Computed values

compound, symmetry, system, functional, remark, work function φ [eV], experiment
TiTaRu2, Pmma, "(100) surface, 8.9 Å film", PBE, -, 4.55, -
alpha-lithium metaaluminate, "R-3m, rhombohedral", "(10-10) surface plane, slab thickness = 8.2 Å", PBEsol+D3, -, 6.02, -
trigonal HfTe2 (hafnium(IV) telluride), "P-3m1, trigonal", "2D slab, layer count 3", PBE+D3(BJ), -, 4.75, -
HfZrC, Pmn21, "(100) surface, 5.0 Å film", LDA, -, 3.57, -
hexagonal Ni1 Re3, "P6_3/mmc, hexagonal", "(0001) surface plane, slab thickness = 8.7 Å", PBE, -, 5.32, -
Pt2Si, I4/mmm, "(101) surface, 9.9 Å film", PBE, -, 4.94, Pt2Si (I4/mmm): work function 5.6 eV
monoclinic Ti2 W3, "C2/m, monoclinic", "(1 0 0) surface plane, slab thickness = 12.9 Å", PBE, -, 3.94, -
tetragonal Hf1 Si1 V1, "P4/nmm, tetragonal", "(1 0 0) surface plane, slab thickness = 9.1 Å", PBEsol, -, 4.16, -
orthorhombic Mo1 Ti1, "Cmmm, orthorhombic", "(0 1 0) surface plane, slab thickness = 13.9 Å", LDA, -, 4.86, -
Mn3Ge, Pm-3m, "(111) surface, 6.2 Å film", PBEsol, -, 4.76, -
CsCl-type nickel monoaluminide, -, "(1 1 0) surface plane, slab thickness = 4.1 Å", PBE, -, 4.75, "work function 4.81 eV (CsCl structure (B2), (110) face, photoemission low-energy cutoff)"
tetragonal Ga4 Sr1, "I4/mmm, tetragonal", "(1 0 0) surface plane, slab thickness = 8.8 Å", PBE+D3(BJ), -, 3.78, -
tetragonal NbP (niobium monophosphide), "I4_1md, tetragonal", "(1 0 0) surface plane, slab thickness = 8.4 Å", HSE06, -, 4.81, -
WMoGeSi3, P4mm, "(110) surface, 6.8 Å film", PW91, -, 4.20, -
Bi3SbTe6, -, "neutral Sb-on-Te antisite (site 1 of 6) in a sheet, 20-atom cell", PBEsol, doubtful, 5.27, -
Hf3 S4 Se2, -, "bromine substituting for sulfur (Br_S) (site 3 of 4) in a sheet, 1/12 substitution", r2SCAN, doubtful, 4.88, -
orthorhombic SbP (antimony monophosphide), "Aem2, orthorhombic", "2D slab, layer count 3", PBE+D3(BJ), doubtful, 3.75, -
hexagonal Cu1 Ti1, "P-6m2, hexagonal", "(11-20) surface plane, slab thickness = 6.8 Å", PBE, -, 3.56, -
Hf2CN, P-3m1, "(10-10) surface, 5.4 Å film", LDA, -, 3.70, -
Nb1 Se2 Ta1 Te2, -, 2D slab, PBE+rVV10L, doubtful, 5.12, -
anti-CdI2-type dititanium monoxide, "P-3m1, trigonal", "(10-10) surface plane, slab thickness = 12.8 Å", PBE, -, 3.63, -
orthorhombic tungsten telluride, -, "2D slab, layer count 2", PBE+D3(BJ), doubtful: the result may have an error that comes from the set-up or the analysis, 4.39, "WTe2 (Pmn21): work function 4.9 eV ((001) face, laser ARPES)"
nickeline (NiAs), P63/mmc, "(10-10) surface, 15.6 Å film", LDA, -, 5.11, -
Nb1 S6 W2, -, "chlorine substituting for sulfur (Cl_S) (next to 1 Nb and 2 W) in a sheet, 1/30 substitution", r2SCAN, doubtful, 5.89, -